DFT results

scheelite-type BaMoO4 (I41/a) by DFT (PBEsol) -> mean linear thermal expansion at 300 K in the full quasi-harmonic approximation by PBEsol 13.3 10⁻⁶/K, share of the positive part of the expansion at 300 K that modes with a negative Grüneisen parameter cancel, by PBEsol 2 %; vs expt.: linear thermal expansion coefficient = 8.53 10⁻⁶/K (powder, 298 to 1273 K, high-temperature X-ray diffraction)